How well do first-principles methods describe SbHSF10 (P21/c)?

Volume
- experiment: 13.96 Å³/atom (130 K, diffraction)
- calculated, r2SCAN+rVV10: 12.83 Å³/atom